Calculated properties

AlCu (P4/mmm, No. 123), +2% (110) biaxial strain by DFT-PBE => average volume per atom 14 Å3/atom [experiment: unstrained AlCu (C2/m): volume = 14.03 Å³/atom (diffraction)]
Sr2TiRuO6 (I4/m), on the lattice of Sr2HfRuO6 by DFT-PBEsol => magnetic moment per atom 0.2 Bohr magnetons per atom
Tl2As2SnS6 (P-3, No. 147), -2.4% (0001) biaxial strain by DFT-PBE (remark: doubtful) => harmonic average of the effective mass of holes over crystal directions 1.506 m₀
Zr2Nb3C2N3 (I4mm, No. 107), -3% (100) biaxial strain by DFT-PBE => near-Fermi-level density of states (DOS, window half-width ≈ 0.2 eV) 0.400 states/eV per atom, E_strained − E_unstrained 34.52 meV per atom, average in-plane stress (tensile positive) -16.72 GPa